Simulation summary

Calculations on alpha-CrO(OH) (R3m, rhombohedral) with r2SCAN+U+rVV10 yield a largest atom-resolved magnetic moment of 2.42 μB, a saturation magnetic polarisation Js of 0.00 T and an energy change from FM to the most stable non-FM ordering of -5 meV per magnetic atom. Calculations on Sr4FeScO8 (P4/mmm, tetragonal) with r2SCAN yield a formation energy from the elements of -2.77 eV/atom. With r2SCAN+rVV10 with independent particles and HSE06's gap, where absorption reaches 1 per μm, we obtain for SrAg2SiS4 (I-42m, tetragonal) (gap: HSE06, wavelength: 589, thickness: 500) (remark: by direct transitions alone, 1.43 eV above the indirect gap) an optical absorption edge taken at α = 1 μm⁻¹ of 3.17 eV. With r2SCAN+rVV10, we obtain for trigonal YOF a formation energy from the elements of -4.27 eV/atom. Experiment gives it a formation enthalpy of -1235 kJ/mol (powder, 298 K, oxide melt drop solution calorimetry).